First-principles data

| compound | symmetry | theory | average volume per atom [A^3/atom] | measured |
|---|---|---|---|---|
| Mg4ZnO5 | I4/m, tetragonal | DFT (r2SCAN) | 9 | - |
| PbSe2 | Fd-3m, cubic | DFT (r2SCAN) | 30 | - |
| Rb2S3 | Cmc21 | DFT-PBEsol | 29 | volume 30.28 Å³/atom (diffraction) |
| LiAlSi | F-43m, cubic | DFT (r2SCAN) | 17 | volume 17.38 Å³/atom (diffraction) |
| K2TeO4 | P21/c, monoclinic | r2SCAN+rVV10 | 16 | K2TeO4 (Pnma): volume 18.52 Å³/atom (diffraction) |
| Mn4Fe2Ga3 | I4/mmm, tetragonal | DFT (r2SCAN) | 14 | - |
| 2H-LiTaS2 | - | r2SCAN+rVV10 | 15 | - |
| RbDyO2 | R-3m, rhombohedral | DFT (r2SCAN) | 17 | volume 16.96 Å³/atom (diffraction) |